Task: estimate the HSE06 hybrid DFT result for MgAu2S4 [I41/a].
Answer: ρ_calc 6.730 g/cm^3, average distance from each atom to its closest neighbor 2.387 angstrom, lattice parameter a 6.714 angstrom, lattice parameter c 11.96 angstrom and avg. distance from S to its 2 NNs 2.356 angstrom

Task: estimate the GGA-PBEsol result for IrAu3 [Pm-3m] (on the lattice of IrPd3).
Answer: λ 0.233 and electronic mean free path ℓ at 300 K 12.40 nm

Q: What does PET-OMAD-S (machine-learned potential) give for BaPt3Ga4 [P4/mmm]?
A: The elastic modulus C44 is 30.84 GPa, the Poisson's ratio (Hill) is 0.399, the longitudinal sound velocity vl (polycrystalline) is 3.377 km/s, the transverse wave speed cT in a polycrystalline solid is 1.387 km/s and the θD from elastic constants is 173.8 K.

Task: estimate the DFT-LDA result for InB4N5 [Imm2].
Answer: average volume per atom 7.2 A^3/atom

Q: What does HSE06 hybrid DFT give for Ag2AlInSeS3 [P1]?
A: The ρ_calc is 4.632 g/cm^3, the average distance from each atom to its closest neighbor is 2.383 angstrom, the lattice parameter a is 5.860 angstrom, the unit cell dimension b is 5.929 angstrom, the lattice parameter c is 6.866 angstrom and the avg. distance from In to its 4 NNs is 2.505 angstrom.

Task: estimate the r2SCAN meta-GGA result for Mn2PdGe [P4/mmm].
Answer: DOS near EF (about ±0.2 eV) 0.485 states/eV per atom, Fermi-surface average of vF 5.739 10⁵ m/s, DOS spin polarization near EF -9.41 % and maximum site-projected spin moment 4.071 μ_B

Q: What does MS2 give for Ga2AlAsSe3 [Cm]?
A: The directionally averaged hole effective mass (harmonic mean) is 0.748 m_0.

Q: What does HSE06 hybrid DFT give for Hf4ZnGaC2 [P-6m2]?
A: The DOS near EF (about ±0.2 eV) is 0.334 states/eV per atom.

Q: What does HSE06 hybrid DFT give for Mg2CdC3N6 [C2/m] (remark: doubtful: it includes the strain energy of another functional's geometry)?
A: The formation energy referenced to the R-3m phases of MgCN2 and CdCN2 is 6.296 meV/atom.

Task: estimate the OFR2 result for Sc5SbP4 [Immm].
Answer: DOS near EF (about ±0.2 eV) 0.146 states/eV per atom

Task: estimate the HSE06 hybrid DFT result for LiScSn2O6 [R3].
Answer: calculated Eg^dir 4.531 eV

Task: estimate the r2SCAN meta-GGA result for Zn2SeTe [P-4m2] (+1.5% uniaxial strain along [001]).
Answer: strain-induced change in total energy 1.132 meV/atom and applied uniaxial stress (σ > 0 for tension) 0.689 GPa

Task: estimate the rigid-ion Morse (force field) result for rutile germanium(IV) oxide (shear strain of +3.6% between the [001] and [100] directions) (remark: without LO-TO splitting).
Answer: top zone-centre optical mode 977 cm⁻¹
As measured, unstrained GeO2 (rutile, P42/mnm) has a highest zone-centre phonon of 870 cm⁻¹ (single crystal, nonpolarized backscattering Raman).

Task: estimate the DFT-LDA result for AlB2-type tungsten diboride.
Answer: DOS near EF (about ±0.2 eV) 0.452 states/eV per atom and Fermi-surface average of vF 7.336 10⁵ m/s

Q: What does HSE06 hybrid DFT give for VCoAs [P4/nmm]?
A: The average volume per atom is 12.7 A^3/atom.

Q: What does optB88-vdW give for AgTlSnCl5F [P1]?
A: The average volume per atom is 27.0 A^3/atom.